Within HSE06, TaO2F in P4/mmm is found to have a theoretical band gap of 4.4 eV. In experiments on TaO2F (Pm-3m), the optical gap is 4.1 eV (powder, diffuse reflectance).

Within r2SCAN, W6SrO12(12-32) in R-3 is found to have a surface energy of 1.6 J/m2.

BeTa4Si3As4 in P-4m2 was studied in r2SCAN, where its formation energy equals -0.5 eV/atom.

Within r2SCAN, the (101) surface of W5Ni2Rh3Ir6 in Pm (no spin) is found to have a surface energy of 3.1 J/m2.

Within the study of doping limits (r²SCAN+rVV10, against HSE06's band edges), half-Heusler SnPtZr is found to have a p-type doping limit above the valence-band top of -0.57 eV and a n-type doping limit below the conduction-band bottom of -0.51 eV.

Within r2SCAN, Zn2Ga2S5 in C2 is found to have a volume of 21 Å³/atom.

Within r2SCAN, L12 Co3Ta(111) is found to have an adsorption energy of O by r2SCAN of -1.28 eV.

Within r²SCAN+U+rVV10, with HSE06's ε∞, Al2CoO4 spinel is found to have a static dielectric constant of 9. When Al2CoO4 (Fd-3m) is measured, the static permittivity is 9.34 (polycrystal, microwave dielectric measurement).

Hg3TeSe2 in C2 was studied in r²SCAN+D4, where its theoretical band gap equals 0.9 eV.

Within PBEsol ΔSCF, scaled to measurement, Ca2Sr2Ba2RbH5S4 in Ccce is found to have an estimated energy of Ce³⁺'s lowest 4f-5d absorption of 2.11 eV.

Heusler GaNbCo2 was studied in r2SCAN, where its density equals 8.96 g/cm³, its energy above competing phases equals -116 meV/atom, its cohesive energy equals 5.03 eV/atom and its states at Fermi level equals 0.20 per eV per atom.

VMgCsO4 in Pnma was studied in r2SCAN, where its volume equals 19 Å³/atom.

Tl2Hf5B8 in R-3m was studied in r2SCAN, where its mean surface energy of the equilibrium shape equals 0.90 J/m², its share of the equilibrium shape on its main form of face equals 75 %, its flatness of the equilibrium shape equals 5.59, its elongation of the equilibrium shape equals 1, its sphericity of the equilibrium shape equals 0.58 and its formation energy of a 5 nm particle equals -0.679 eV per atom.

CdCu2GeSeS3 in Cm was studied in r2SCAN, where its net magnetic moment equals 0.0 μB/atom.

LiWIn26P26 in F-43m was studied in r²SCAN+rVV10, where its volume equals 26 Å³/atom.

Within r2SCAN, cubic double perovskite WMgBa2O6 is found to have a density of 7.20 g/cm³, an energy above competing phases of -54 meV/atom and a cohesive energy of 6.09 eV/atom.

SrLa2O4 in R-3m was studied in r²SCAN+rVV10, where its formation energy equals -3.5 eV/atom.

Within r²SCAN+rVV10, NaRb2(10-11) in P63/mmc is found to have a surface energy of 0.1 J/m2.

orpiment (As2S3) was studied in optB86b-vdW, where its density equals 3.57 g/cm³ and its energy above competing phases equals -28 meV/atom. When it is measured, the density is 3.43 g/cm³ (monoclinic).

johachidolite (AlCaB3O7) was studied in DD-r²SCANH, where its excess of the least direct gap over the band gap by DD-r2SCANH equals 0.00 eV.

Bi11MnO11(SO3)6F in P1 was studied in r2SCAN, where its volume equals 14 Å³/atom.

Within HSE06, LiRbO in P4/nmm is found to have a volume of 17 Å³/atom. When LiRbO (Pnma) is measured, the volume is 17.11 Å³/atom (diffraction).

Within r2SCAN, ζ′-GaAg2 is found to have a net magnetic moment of 0.0 μB/atom.

Zr2Ge2PS in P4mm was studied in r2SCAN, where its bulk modulus equals 126 GPa.